{"formula": "CuTiS2", "sg": "R3m", "case": "no spin", "xc": "r²SCAN+rVV10", "volume [Å³ per atom]": 16}
{"formula": "RuIrO5", "sg": "C2221", "xc": "r²SCAN+rVV10", "volume [Å³ per atom]": 10}
{"formula": "ZrAs2Se5", "sg": "P21/m", "xc": "r²SCAN+rVV10", "volume [Å³ per atom]": 26}
{"formula": "Bi2VTe5", "sg": "R-3m", "xc": "r²SCAN+rVV10", "volume [Å³ per atom]": 32}
{"formula": "MgFeAg2", "sg": "Pmma", "xc": "DFT-r2SCAN", "volume [Å³ per atom]": 16}
{"formula": "Ni2H(OH)", "sg": "P-3m1", "xc": "r²SCAN+rVV10", "volume [Å³ per atom]": 8}
{"formula": "Ce2CoSe4", "sg": "P21", "xc": "DFT-r2SCAN", "volume [Å³ per atom]": 27}
{"formula": "HgBeSe2", "sg": "I-42d", "xc": "r²SCAN+rVV10", "volume [Å³ per atom]": 22}
{"formula": "ordered HgGe0.5Si0.5As2", "sg": "I-4", "xc": "r²SCAN+rVV10", "volume [Å³ per atom]": 24}
{"formula": "La2TiO5", "sg": "Cmc21", "measured": "La2TiO5 (Pnma): volume 15.46 Å³/atom (293 K, diffraction)", "xc": "DFT-r2SCAN", "volume [Å³ per atom]": 16}
{"formula": "V2SiSe5", "sg": "C2/m", "xc": "r²SCAN+rVV10", "volume [Å³ per atom]": 22}
{"formula": "hexagonal GST", "sg": "P-3m1", "xc": "r²SCAN+D4", "volume [Å³ per atom]": 31}
{"formula": "Be3Zn3P4", "sg": "P-43m", "xc": "DFT-r2SCAN", "volume [Å³ per atom]": 15}
{"formula": "V4ZnSi3", "sg": "R3", "xc": "DFT-r2SCAN", "volume [Å³ per atom]": 13}
{"formula": "Ti2GeO3", "sg": "P4/mmm", "xc": "r²SCAN+U", "volume [Å³ per atom]": 13}
{"formula": "MgCoS2", "sg": "R3m", "xc": "DFT-r2SCAN", "volume [Å³ per atom]": 20}
{"formula": "Na4CdOF4", "sg": "P4/mmm", "xc": "DFT-r2SCAN", "volume [Å³ per atom]": 12}
{"formula": "trititanium pentoxide (Ti3O5)", "sg": "Cm", "measured": "Ti3O5 (Cmcm): volume 10.77 Å³/atom (diffraction)", "xc": "r²SCAN+U", "volume [Å³ per atom]": 12}
{"formula": "Al2B", "sg": "P-1", "xc": "DFT-r2SCAN", "volume [Å³ per atom]": 13}
{"formula": "NiPt", "sg": "Pmma", "xc": "DFT-r2SCAN", "volume [Å³ per atom]": 13}
{"formula": "MgCoC", "sg": "Cmmm", "xc": "DFT-r2SCAN", "volume [Å³ per atom]": 12}
{"formula": "Ag2HfTiO5", "sg": "I4/mmm", "xc": "DFT-r2SCAN", "volume [Å³ per atom]": 13}
{"formula": "BaMg2Sb2", "sg": "P-3m1", "measured": "volume 31.92 Å³/atom (diffraction)", "xc": "SCAN", "volume [Å³ per atom]": 32}
{"formula": "Bi17W3O33", "sg": "P1", "xc": "r²SCAN+U", "volume [Å³ per atom]": 16}